{"formula": "AgPd3Ti2", "sg": "P4mm, no. 99", "case": "substitutional Zn on the Ag site (ZnAg), sublattice concentration 1/4", "xc": "r²SCAN", "lattice constant a [Å]": 3.304, "lattice constant c [Å]": 8.528, "mean distance from the doped site to its 10 nearest neighbours [Å]": 2.745, "change in volume per atom [%]": -0.871}
{"formula": "ZnAuCa4", "sg": "P4/mmm, no. 123", "xc": "r²SCAN", "density of states within about 0.4 eV of the Fermi level [states/eV per atom]": 0.757}
{"formula": "ordered Hf0.6Ti0.4Se1.6Te0.4", "sg": "Cm, no. 8", "case": "nanosheet, number of layers: 2", "xc": "TASK", "remark": "doubtful", "work function [eV]": 5.10}
{"formula": "bismuth tantalate", "sg": "P-1, no. 2", "case": "substitutional Ru on the Bi site (RuBi) (site 2 of 2), sublattice concentration 1/4", "xc": "PBEsol", "remark": "doubtful", "theoretical widest gap near the Fermi level [eV]": 0.986, "observed": "undoped BiTaO4 (P-1): band gap = 2.77 eV (powder, UV-visible diffuse reflectance)"}
{"formula": "rubidium tin trichloride(0 1 0)", "sg": "Amm2, no. 38", "case": "15.2 Å slab", "xc": "rev-vdW-DF2", "remark": "doubtful: it includes the strain energy of another functional's geometry", "surface energy [J/m2]": 0.05}
{"formula": "VTi3O8", "sg": "Immm, no. 71", "xc": "r²SCAN", "largest spin moment on one atom [μB]": 0.972, "energy of mixing from VO2 and TiO2 in the P42/mnm structure [meV/atom]": 16.97}
{"formula": "WRh2Co", "sg": "Ama2", "xc": "PBEsol", "density of states within about 0.4 eV of the Fermi level [states/eV per atom]": 0.723, "spin polarisation near the Fermi level [%]": -2.91, "largest spin moment on one atom [μB]": 0.661}
{"formula": "Rb4Au2SbBi", "sg": "Amm2", "case": "Cd substituting for Au, 1 in 8", "xc": "MACE-MPA-0 (machine-learned potential)", "substitution energy [eV]": 0.63}
{"formula": "Ga8AgMg2", "sg": "Cmmm, no. 65", "case": "substitutional Ge on the Ga site (GeGa) (site 3 of 3), sublattice concentration 1/24", "xc": "SOGGA", "density of states within about 0.4 eV of the Fermi level [states/eV per atom]": 0.356}
{"formula": "Al2SiTe", "sg": "I-42d, no. 122", "case": "substitutional Ge on the Al site (GeAl), sublattice concentration 1/16", "xc": "DD-r2SCANH", "remark": "doubtful", "theoretical widest gap near the Fermi level [eV]": 0.793, "net spin moment of the cell [μB]": 0.500, "largest spin moment on one atom [μB]": 0.108}
{"formula": "BaAgGa3", "sg": "I4mm", "case": "neutral Ba vacancy, 25-atom cell", "xc": "HSE06", "density of states within about 0.4 eV of the Fermi level [states/eV per atom]": 0.377}
{"formula": "InSr2", "sg": "I4/mmm, no. 139", "case": "neutral Sr vacancy defect (VSr), 27-atom host supercell", "xc": "r²SCAN", "mean outward shift of the defect site's first shell of neighbours [Å]": -0.030, "largest shift of a host atom [Å]": 0.471}